Task: estimate the r²SCAN+U result for tetragonal silver zinc fluoride AgZnF3 (P4/mmm) (no spin).
Answer: energy of formation -2.0 eV per atom

Task: estimate the r2SCAN result for cubic titanium manganese hydride Ti2MnH6 (Fm-3m).
Answer: largest atomic moment 0.81 μB, magnetisation 0.53 T, size of the spin polarisation at Fermi level 71 % and lead of parallel spins over the best other order 48 meV per magnetic atom

Q: What does HSE06 give for trigonal CsSb(PO4)2 (P-3)?
A: The calculated band gap is 5.3 eV.

Q: What does r2SCAN give for rhombohedral GdSc3(BO3)4 (R32)?
A: The energy of formation is -3.3 eV per atom.

Q: What does r2SCAN give for monoclinic Na2SiSe3 (C2/m)?
A: The bulk modulus is 13 GPa.

Task: estimate the PBE result for monoclinic iron tin fluoride Fe3Sn2F13 (C2).
Answer: energy of formation -2.2 eV per atom

Q: What does r²SCAN+rVV10 give for orthorhombic nickel manganese oxide NiMnO3 (P212121)?
A: The volume is 9 Å³ per atom.

Task: estimate the r²SCAN+D4 result for trigonal HfMoO4(TeO3) (P-3).
Answer: net moment 0.0 μB per atom

Q: What does r²SCAN+rVV10 give for Na2Sr2NF3 (R-3m)?
A: The net moment is 0.0 μB per atom.

Task: estimate the r²SCAN+U result for triclinic lithium manganese iron oxide LiMnFe2O4 (P-1).
Answer: net moment 0.5 μB per atom

Task: estimate the PBE result for tetragonal Nd2Au2Bi intermetallic (P4/mbm).
Answer: energy of formation -0.8 eV per atom

Task: estimate the r²SCAN+U result for CrBO3 (R-3c) (remark: the magnetic order is undecided).
Answer: largest atomic moment 2.49 μB, magnetisation 0.81 T and lead of parallel spins over the best other order 0.0 meV per magnetic atom

Task: estimate the r2SCAN result for rhombohedral lithium osmium tungsten oxide LiOsWO6 (R3).
Answer: energy of formation -1.8 eV per atom

Q: What does PBEsol, quasi-harmonic to first order give for monoclinic ScTh2PSe4 (C2/c)?
A: The mean linear thermal expansion at 300 K by PBEsol is 10.1 10⁻⁶/K, the mean linear thermal expansion from 300 to 1000 K by PBEsol is 10.4 10⁻⁶/K and the mean Grüneisen parameter at 300 K by PBEsol is 1.27.

Q: What does r2SCAN give for Hf6GeAs2 (P-62m)?
A: The volume is 19 Å³ per atom.

Task: estimate the PBE result for hexagonal cesium lithium gadolinium iodide Cs2LiGdI6 (P63mc).
Answer: largest atomic moment 6.91 μB, magnetisation 0.18 T and lead of parallel spins over the best other order 0.0 meV per magnetic atom

Task: estimate the r2SCAN result for monoclinic RbLiSi2O5 (P21/c).
Answer: net moment 0.0 μB per atom

Task: estimate the r2SCAN result for cubic ordered Li3Ta0.5Nb0.5S4 (F-43m).
Answer: energy of formation -1.3 eV per atom

Q: What does r2SCAN give for rhombohedral iridium trifluoride (R-3c) (no spin)?
A: The bulk modulus is 67 GPa.

Task: estimate the r2SCAN result for orthorhombic Tc4CH (Cmcm).
Answer: shear modulus 145 GPa and Young's modulus 373 GPa

Task: estimate the HSEsol result for monoclinic strontium zinc tungstate (C2/m).
Answer: net moment 0.0 μB per atom

Q: What does r2SCAN give for monoclinic K3NiOTe (P21)?
A: The largest atomic moment is 0.77 μB, the magnetisation is 0.00 T and the lead of parallel spins over the best other order is -8.1 meV per magnetic atom.

Task: estimate the r²SCAN+rVV10 result for MgAl2Te2Cl2 (P3m1).
Answer: density 3.46 g/cm³ and cohesive energy 3.58 eV/atom

Q: What does r2SCAN give for monoclinic copper manganese selenide Cu2Mn8Se9 (Cm)?
A: The largest atomic moment is 4.25 μB, the magnetisation is 0.00 T and the lead of parallel spins over the best other order is -127 meV per magnetic atom.

Q: What does r2SCAN give for Li2Fe11Pd3N4 (C2/m)?
A: The density is 7.41 g/cm³, the energy above competing phases is 20 meV/atom, the cohesive energy is 4.50 eV/atom and the states at Fermi level is 0.32 per eV per atom.

Q: What does r2SCAN give for orthorhombic lithium yttrium sulfide LiYS2 (Pnma)?
A: The volume is 21 Å³ per atom.

Q: What does r2SCAN give for cubic palladium antimonide (P213)?
A: The density is 9.52 g/cm³, the energy above competing phases is 238 meV/atom, the cohesive energy is 3.51 eV/atom and the states at Fermi level is 0.37 per eV per atom.
Experimentally, PdSb (sudburyite, P63/mmc) has a density of 9.37 g/cm³.

Task: estimate the HSE06 result for triclinic BeVAsO6 (P1).
Answer: calculated least direct gap 4.20 eV

Q: What does PBE give for Ti5Sb3 (P63/mcm)?
A: The energy of formation is -0.5 eV per atom.

Task: estimate the PBE result for NaMnCrF6 (R3).
Answer: volume 14 Å³ per atom
In the lab, NaMnCrF6 (P321) shows a volume of 12.98 Å³/atom (diffraction).

Q: What does r2SCAN give for orthorhombic Nb(BF4)F4 (Cmcm)?
A: The calculated least direct gap is 5.42 eV.

Task: estimate the r²SCAN+rVV10 result for orthorhombic lithium cadmium gallium antimonide LiCdGa3Sb4 (I222).
Answer: volume 27 Å³ per atom